Calculated properties

At the LDA level, silicon shows a Poisson's ratio (Hill) of 0.233, a HV (empirical estimate) of 9.411 GPa, a polycrystalline longitudinal sound velocity of 8.723 km s⁻¹, a speed of sound (shear waves, polycrystal) of 5.147 km s⁻¹ and a ΘD (elastic) of 627.4 K. As measured, Si (Fd-3m) has a Poisson's ratio of 0.27 (diamond, single crystal, 300 K), a Knoop hardness of 1150 kgf/mm² (cubic, 298 K), a longitudinal speed of sound of 9.05 km/s, a transverse speed of sound of 5.35 km/s (298 K, isotropic average from elastic moduli) and a Debye temperature of 645 K (single crystal, 280 K).
According to PBEsol, C (space group Fd-3m) has a Poisson's ratio (Hill) of 0.080, a HV (empirical estimate) of 79.99 GPa, a polycrystalline longitudinal sound velocity of 18.04 km s⁻¹, a speed of sound (shear waves, polycrystal) of 12.19 km s⁻¹ and a ΘD (elastic) of 2231 K. As measured, it has a Poisson's ratio of 0.069 (diamond), a hardness of 8000 kgf/mm² (diamond), a longitudinal speed of sound of 18.5 km/s (diamond, natural diamond), a transverse speed of sound of 12.3 km/s (diamond, derived from measured elastic constants) and a Debye temperature of 2230 K (diamond, limit as T approaches 0 K).
At the PBE+D4 level, zinc-blende GaAs (space group F-43m) shows a Poisson's ratio (Hill) of 0.245, a HV (empirical estimate) of 6.471 GPa, a polycrystalline longitudinal sound velocity of 4.901 km s⁻¹, a speed of sound (shear waves, polycrystal) of 2.847 km s⁻¹ and a ΘD (elastic) of 332.1 K. Experiment gives GaAs (F-43m) a Poisson's ratio of 0.24, a Knoop hardness of 750 kgf/mm² (300 K), a longitudinal speed of sound of 5.24 km/s, a transverse speed of sound of 3.35 km/s (single crystal, 300 K, piezoelectrically active shear mode) and a Debye temperature of 360 K (300 K).
According to PBEsol, Rb₂SeBr₆ (space group No. 225) has a Poisson's ratio (Hill) of 0.277, a polycrystalline longitudinal sound velocity of 2.350 km s⁻¹, a speed of sound (shear waves, polycrystal) of 1.306 km s⁻¹ and a ΘD (elastic) of 136.6 K.
At the PBEsol level, half-Heusler titanium cobalt antimonide shows a Poisson's ratio (Hill) of 0.279, a polycrystalline longitudinal sound velocity of 5.895 km s⁻¹, a speed of sound (shear waves, polycrystal) of 3.264 km s⁻¹ and a ΘD (elastic) of 426.1 K. In experiments on it, the longitudinal speed of sound is 5.699 km/s, the transverse speed of sound is 3.237 km/s and the Debye temperature is 416 K (polycrystal, from elastic constants, from speeds of sound).
According to PBEsol, lanthanum hexaboride (space group No. 221) has a Poisson's ratio (Hill) of 0.206, a polycrystalline longitudinal sound velocity of 8.622 km s⁻¹, a speed of sound (shear waves, polycrystal) of 5.244 km s⁻¹ and a ΘD (elastic) of 798.8 K. In the lab, it shows a Poisson's ratio of 0.2 and a Debye temperature of 396 K.
At the LDA level, rock salt titanium carbide shows a Poisson's ratio (Hill) of 0.217, a polycrystalline longitudinal sound velocity of 10.28 km s⁻¹, a speed of sound (shear waves, polycrystal) of 6.181 km s⁻¹ and a ΘD (elastic) of 954.3 K. As measured, it has a Poisson's ratio of 0.191, a longitudinal speed of sound of 10.12 km/s (ceramic, ultrasonic pulse-echo), a transverse speed of sound of 6.1 km/s (ceramic, 96% dense, pulse-echo ultrasonic) and a Debye temperature of 940 K (from elastic constants).
According to PBE+D3, LiBaF3 (space group Pm-3m) has a Poisson's ratio (Hill) of 0.247, a polycrystalline longitudinal sound velocity of 4.986 km s⁻¹, a speed of sound (shear waves, polycrystal) of 2.891 km s⁻¹ and a ΘD (elastic) of 406.5 K. In the lab, it shows a Poisson's ratio of 0.244 (cubic, 293 K, Hill average of single-crystal elastic constants, ultrasonic pulse), a longitudinal speed of sound of 5.082 km/s (single crystal, 293 K, Hill average of single-crystal constants, ultrasonic pulse), a transverse speed of sound of 2.956 km/s (cubic, 293 K, Hill average of single-crystal elastic constants, ultrasonic pulse) and a Debye temperature of 417.9 K (cubic, 293 K, from elastic constants, from room-temperature elastic constants, Hill average, ultrasonic pulse).
At the PBE level, cubic lead hafnate (at 5 GPa) shows a Poisson's ratio (Hill) of 0.280, a polycrystalline longitudinal sound velocity of 5.497 km s⁻¹, a speed of sound (shear waves, polycrystal) of 3.040 km s⁻¹ and a ΘD (elastic) of 420.2 K.
At the vdW-DF-C09 level, Cs2HgTe (space group Fm-3m) shows a Poisson's ratio (Hill) of 0.306, a polycrystalline longitudinal sound velocity of 2.359 km s⁻¹, a speed of sound (shear waves, polycrystal) of 1.246 km s⁻¹ and a ΘD (elastic) of 120.8 K.
At the r2SCAN level, vacancy-ordered double perovskite cesium hexachlorotungstate(IV) (space group No. 225) shows a Poisson's ratio (Hill) of 0.285, a polycrystalline longitudinal sound velocity of 2.283 km s⁻¹, a speed of sound (shear waves, polycrystal) of 1.252 km s⁻¹ and a ΘD (elastic) of 133.2 K.
At the LDA level, zinc blende aluminum phosphide (space group No. 216) shows a Poisson's ratio (Hill) of 0.265, a HV (empirical estimate) of 7.453 GPa, a polycrystalline longitudinal sound velocity of 8.014 km s⁻¹, a speed of sound (shear waves, polycrystal) of 4.530 km s⁻¹ and a ΘD (elastic) of 552.5 K. Experiment gives it a microindentation hardness of 5.5 GPa and a Debye temperature of 687 K (300 K).